First-principles data

DFT (PBEsol) run on (100)-oriented orthorhombic Cu2ZnO3 surface in Pmmn, orthorhombic, 3.9 Å thick film finished: valence band maximum below the vacuum level = 5.6 eV
HSE06 hybrid DFT run on (101)-oriented tetragonal Ta5Mo4 surface in I4/mmm, tetragonal, 12.1 Å thick film (remark: doubtful: it includes the strain energy of another functional's geometry) finished: specific surface energy = 3.3 J m⁻²
PET-OMat-S (machine-learned potential) run on galena (PbS) in Fm-3m, cubic, substitutional Rh impurity at the Pb site (Rh_Pb), substitution level 1/16 finished: substitution energy E_sub = 2.2 eV
vdW-DF run on (101)-oriented tetragonal CaCoSb2 surface in P4/nmm, tetragonal, 7.8 Å thick film (remark: doubtful: it includes the strain energy of another functional's geometry) finished: specific surface energy = 0.6 J m⁻²
HSE06 hybrid DFT run on Ru5Pt in P-62m, Cu substituting for Ru (next to 3 Pt and 9 Ru), 1 in 30 finished: average DOS within approximately ±0.4 eV of the Fermi level = 0.691 states/eV per atom
PBEsol+DMFT run on Ni3In in Pm-3m, (311) surface, 4.4 Å film finished: calculated Eg = 0.0 eV; vs measured: bulk Ni3In (P63/mmc): band gap = 0 eV (a metal, no gap)
DSH run on pyrite-type MgO2 finished: calculated width of the largest electronic gap close to EF = 9.150 eV, calculated occupied-unoccupied gap = 9.150 eV; vs measured: MgO2 (Pa-3): optical gap = 4.41 eV (nanostructure, UV-Vis absorption)
DFT (PBEsol) run on TaW3MoN5 in P3m1, O substituting for N (site 1 of 5), 1 in 20 finished: average DOS within approximately ±0.4 eV of the Fermi level = 0.451 states/eV per atom
MACE-MPA-0 (machine-learned potential) run on hexagonal Hf3Ti2Sb3 in P63/mcm, hexagonal, neutral Hf-on-Ti antisite (Hf_Ti), vs. pure elements, 32 atoms/cell finished: E_form = 0.3 eV
OFR2 run on tetragonal MnAu12Ag3 in P4/mmm, tetragonal finished: spin polarization ratio near the Fermi energy = -8.72 %, maximum local spin moment = 4.198 μ_B
r2SCAN meta-GGA run on triclinic Pb3SnSSe3 in P1, triclinic finished: calculated width of the largest electronic gap close to EF = 0.474 eV, calculated occupied-unoccupied gap = 0.474 eV
HSE06 hybrid DFT run on trigonal ordered Sn0.25Si0.75 in P3m1, trigonal, substitutional As impurity at the Si site (As_Si) (site 3 of 9), substitution level 1/27 finished: average DOS within approximately ±0.4 eV of the Fermi level = 0.153 states/eV per atom
HSE12+SOC run on orthorhombic ZnSbI in Cmcm, orthorhombic finished: calculated minimum direct energy gap = 1.383 eV, directional harmonic mean hole mass ⟨1/mh*⟩⁻¹ = 0.289 m₀
AM05 run on Heusler Co2FeSi, substitutional Li impurity at the Si site (Li_Si), substitution level 1/8 finished: average DOS within approximately ±0.4 eV of the Fermi level = 0.878 states/eV per atom, spin polarization ratio near the Fermi energy = -54.73 %, total spin magnetic moment of the cell = 42.51 μ_B, maximum local spin moment = 2.739 μ_B
r2SCAN meta-GGA run on hexagonal ordered Ge1.5Si1.5N4 in P-6, hexagonal, substitutional Bi impurity at the Si site (Bi_Si), substitution level 1/6 (remark: doubtful: the k-mesh, or the interpolation on it, may be too coarse) finished: total spin magnetic moment of the cell = 0.499 μ_B, maximum local spin moment = 0.098 μ_B
r2SCAN meta-GGA run on Zr2C in R-3m, (11-20) surface, 6.6 Å film finished: average DOS within approximately ±0.2 eV of the Fermi level = 0.886 states/eV per atom
PET-MAD-S 1.6 (machine-learned potential) run on triclinic Sn5Ge3Si6 in P1, triclinic, neutral Sn-on-Si antisite (Sn_Si) (next to 2 Ge, 1 Si and 1 Sn), vs. pure elements, 28 atoms/cell finished: E_form = 0.0 eV
PET-MAD-S 1.6 (machine-learned potential) run on monoclinic Hf2Mo2C3 in C2/m, monoclinic finished: average volume per atom = 13 Å^3/atom
HSE06+D3(BJ) run on La2Te5 in Cmcm, neutral Te vacancy (site 2 of 5), 28-atom cell, La-rich (remark: doubtful: it includes the strain energy of another functional's geometry) finished: E_form = 1.8 eV
DFT (PBEsol) run on Cs2VBr6 in Fm-3m finished: maximum local spin moment = 1.058 μ_B
DFT (PBEsol) run on monoclinic ordered Mg0.4Cd0.4Hg0.2S in Cm, monoclinic finished: S-wave velocity of the polycrystalline material = 1.979 km s⁻¹, ΘD (elastic) = 230.5 K
HSE06 hybrid DFT run on (100)-oriented tetragonal BaGaAl surface in P4/nmm, tetragonal, 11.1 Å thick film finished: calculated Eg = 0.0 eV
DFT-LDA run on trigonal ordered Ga0.5Al0.5As in P3m1, trigonal, substitutional Sn impurity at the Al site (Sn_Al) (site 3 of 3), substitution level 1/9 (remark: doubtful: it includes the strain energy of another functional's geometry) finished: substitution energy E_sub = 1.7 eV
r²SCAN+rVV10 run on monoclinic CaNi4Al8 in C2/m, monoclinic, neutral Al vacancy (V_Al) (10-fold site), periodic cell with 26 atoms finished: average DOS within approximately ±0.4 eV of the Fermi level = 0.401 states/eV per atom
HISS run on monoclinic Y2VO5 in C2/c, monoclinic finished: calculated width of the largest electronic gap close to EF = 4.035 eV, calculated occupied-unoccupied gap = 4.035 eV, maximum local spin moment = 0.781 μ_B
DFT-LDA run on tetragonal MgPd14In in P4/mmm, tetragonal, neutral In-on-Pd antisite (In_Pd) (site 4 of 5), periodic cell with 32 atoms finished: average DOS within approximately ±0.4 eV of the Fermi level = 1.123 states/eV per atom
DSH run on ZrGeO4 in I41/a finished: calculated width of the largest electronic gap close to EF = 6.998 eV, calculated occupied-unoccupied gap = 6.998 eV
HSE12 run on (001)-oriented orthorhombic BaSO4 surface in Pnma, orthorhombic, 10.7 Å thick film finished: valence band maximum below the vacuum level = 8.1 eV
DFT (PBEsol) run on orthorhombic Cs2CaICl3 in Immm, orthorhombic (remark: doubtful: the cell and its end members may not have kept one structure) finished: enthalpy of mixing ΔH_mix from the I4/mmm end members Cs2CaI4 and Cs2CaCl4 = 56.53 meV per atom
TASK run on Cs3KCl4 in Cmmm finished: calculated width of the largest electronic gap close to EF = 7.946 eV, calculated occupied-unoccupied gap = 7.946 eV
MS0 run on trigonal ordered ZnS0.25Se0.75 in P3m1, trigonal, neutral Se vacancy (V_Se) (site 3 of 3), vs. pure elements, 32 atoms/cell (remark: doubtful: it includes the strain energy of another functional's geometry) finished: E_form = 3.8 eV
HSE06 hybrid DFT run on (100)-oriented orthorhombic Cu2SiS3 surface in Cmc21, orthorhombic, 5.4 Å thick film finished: calculated minimum direct energy gap = 3.159 eV; vs measured: bulk Cu2SiS3 (Cc): band gap = 2.56 eV (powder)